Mg$_3$SeS$_2$ in No. 9 / r²SCAN / modulus of elasticity in shear 20 GPa / Young's modulus 54 GPa
AgCuIn2Se4 in I-4, (101) surface / r2SCAN+rVV10 / surface formation energy 0.5 J m-2
Sb$_3$Se$_4$ in No. 12 / r2SCAN+rVV10 / Drude plasma frequency for E ∥ a 3.17 eV / plasma energy along the b direction 2.01 eV / plasma frequency for light polarized along c 1.28 eV / intraband plasma frequency maximised over crystal directions 3.19 eV
DyFe₂Co₂B in Cmm2 / r²SCAN (remark: 4f moments left out) / maximum atomic magnetic moment μ$_{max}$ 2.88 μ_B / volume magnetization μ$_{0M}$ 0.00 T / unsigned degree of spin polarisation at E$_F$ 0.00 % / lowest energy among non-FM spin configurations, referenced to FM -14 meV per magnetic atom; vs experiment: DyFe2Co2B (P6/mmm): saturation moment per atom 0.567 μB
RbPrTe$_4$ in No. 125 / r²SCAN / compression modulus 26 GPa
Ta2SbO6F in Imma / DD-r2SCANH with spin-orbit coupling / lowest direct band-to-band transition energy minus band gap in DD-r2SCANH 0.24 eV
Sc$_4$NiRh in No. 97 / r2SCAN, with independent particles / optical constant k of the film at 365 nm 2.40 / thin-film refractive index (n) at λ = 365 nm 2.50
BaSr2Y2Cu2PtO10 in Cm / Boltzmann equation in r2SCAN+U (remark: without scattering by spins) / maximum-to-minimum directional phonon thermal conductivity ratio at room temperature from r²SCAN+U 1.49 / lattice thermal conductivity κ$_l$ along the lowest-conductivity direction, calculated with r²SCAN+U at room temperature 1.74 W/m-K / orientation-averaged phonon thermal conductivity at room temperature from r²SCAN+U Boltzmann transport calculations 2.29 W/m-K
NiAs-type ScTe in P63/mmc / the Boltzmann equation for a metal (on r2SCAN's electron-phonon coupling, with PBEsol's spin-orbit correction) / electron λ$_{mfp}$ (300 K, r2SCAN, any SOC correction applied) 4.8 nm / electron-phonon resistivity ρ$_e$-ph at room temperature 43.59 μΩ-cm / 300 K resistivity of 8-nm-wide square nanowires from r2SCAN, corrected for spin-orbit interaction where applicable 38.3 μΩ-cm / τ$_{Drude}$ (300 K, r2SCAN, SOC-corrected where applicable) 11.5 fs / maximum-to-minimum directional resistivity ratio from r2SCAN with any spin-orbit coupling correction 2.16 / electrical resistivity due to phonon scattering at room temperature in the direction of highest conductivity (r²SCAN plus any spin-orbit coupling correction) 27.99 μΩ-cm
PtAu$_3$Ga$_2$ in No. 123 / r²SCAN / net spin moment 0.0 μB/atom
Cu2MnSiS4 in Pmn21 / r²SCAN / lowest zone-centre optical mode frequency 61 1/cm
Ta$_6$O in No. 12 / r²SCAN / compression modulus 231 GPa
KAlTe$_2$ in No. 140 / strained cells' levels (r2SCAN, without spin-orbit coupling) / deformation potential E$_{def}$ of the valence band 1.0 eV
ordered In$_{0.125}$Ga$_{0.875}$As in No. 216 / strained cells' stresses (r2SCAN) / longitudinal elastic constant supplied to AMSET 128 GPa
AgCd$_2$InSe$_4$ in No. 8, (11$\bar{2}$) slab / r2SCAN+rVV10 / surface formation energy 0.5 J m-2
Ti$_2$CuSb$_3$ in No. 115 / r2SCAN+rVV10 / compression modulus 105 GPa
delafossite CuGaO2 in R-3m / r²SCAN / LTC in the direction of easiest heat flow at room temperature from the phonon Boltzmann equation at the r2SCAN level 42.98 W/m-K
3R-NbSe$_2$ in No. 160 / r2SCAN+rVV10 (remark: the magnetic order is undecided) / net spin moment 0.3 μB/atom
Na$_5$BiO$_5$ in No. 12, temperature: 300 / Boltzmann equation in the hybrid HSE06 / direction-averaged lattice thermal conductivity κ$_{lat}$ at room temperature from the HSE06 phonon BTE 4.41 W/m-K / lowest directional lattice thermal conductivity at room temperature from the Boltzmann transport equation with HSE06 3.11 W/m-K / highest-to-lowest directional ratio of lattice thermal conductivity κ$_l$ at room temperature obtained by solving the BTE with HSE06 1.95 / mode-averaged relative phonon linewidth ⟨Γ/ω⟩ (HSE06 + BTE, 300 K) 2.64 % / κ$_C$/(κ$_P$ + κ$_C$) at room temperature (phonon BTE, HSE06) 8.24 %
CdIn4P4S in R3m / r²SCAN / LTC in the direction of easiest heat flow at room temperature from the phonon Boltzmann equation at the r2SCAN level 22.66 W/m-K / lattice thermal conductivity enhancement on isotopic purification at room temperature (r2SCAN) 2.27 %
ZnBeO$_2$ in No. 122 / Boltzmann equation in r2SCAN / fractional contribution of intermode tunnelling to κ$_{ph}$ at room temperature from the phonon Boltzmann equation in r2SCAN 1.13 % / ratio of maximum to minimum directional lattice thermal conductivity at room temperature from the Boltzmann transport equation with the r2SCAN functional 1.20 / lattice contribution to the thermal conductivity along the least conducting axis at room temperature, calculated by solving the BTE with the r²SCAN functional 23.50 W/m-K / average phonon broadening relative to mode frequency at room temperature from the BTE with the r2SCAN functional 0.89 % / Tr(κ$_L$)/3 at room temperature from DFT (r2SCAN) and the Boltzmann transport equation 26.70 W/m-K / isotropically averaged lattice contribution to the thermal conductivity for a crystallite size of 20 nm at room temperature (DFT, r2SCAN) 5.77 W/m-K
ScGeTe$_4$ in No. 2 / r2SCAN+D4 / net spin moment 0.0 μB/atom
cubic AlP / a fit to the RPA's screening (on r2SCAN's bands) / inverse screening length 1.21 Å⁻¹
Fe$_5$Co$_2$ in No. 166 / OFR2 / V/N 11 Å^3/atom
wolframite-type ScNbO$_4$ in No. 13 / G0W0 with spin-orbit coupling / theoretical bandgap energy 5.6 eV; vs experiment: optical gap 4.8 eV (from a fit with excitons, not a Tauc plot, at room temperature, by diffuse reflectance, on a powder)
orthorhombic Ba$_2$In$_2$O$_5$ / DD-r2SCANH with spin-orbit coupling / theoretical bandgap energy 3.1 eV; vs experiment: optical gap 2.94 eV (at an unstated temperature, by diffuse reflectance spectroscopy, on a polycrystal)
Pr$_3$Cu$_4$Si$_4$ in No. 71 / r²SCAN / modulus of elasticity in shear 63 GPa / Young's modulus 158 GPa
RbIn in R-3m / r2SCAN+rVV10 / compression modulus 5 GPa
Hf3GaO in Cmcm, (010) surface / r²SCAN / work function φ 3.6 eV
La$_2$ReO$_5$ in No. 87, temperature: 300, mass of: La, mass: 300.0 / Boltzmann equation in r2SCAN, with La's mass set to 300 / κ$_l$,avg (300 K, BTE, r2SCAN, mass of one element modified) 5.88 W/m-K / maximum directional κ$_L$ at room temperature from the r2SCAN phonon Boltzmann transport equation with one element's mass modified 5.95 W/m-K / lowest directional κ$_L$ at room temperature (r2SCAN, phonon BTE, mass of one element altered) 5.74 W/m-K / κ$_{lat}$ anisotropy ratio (max/min) at room temperature from the r2SCAN phonon BTE with mass substitution on a single element 1.04 / direction-averaged κ$_L$ at room temperature without isotope scattering (r2SCAN phonon BTE, modified atomic mass for one element) 5.88 W/m-K / mean relative phonon linewidth at room temperature (BTE, r2SCAN, one element's mass changed) 2.43 %
TcCo$_2$In$_4$ in No. 123, (112) slab / r²SCAN / surface formation energy 1.1 J m-2
In$_4$Se in No. 87 / HSE / theoretical bandgap energy 0.0 eV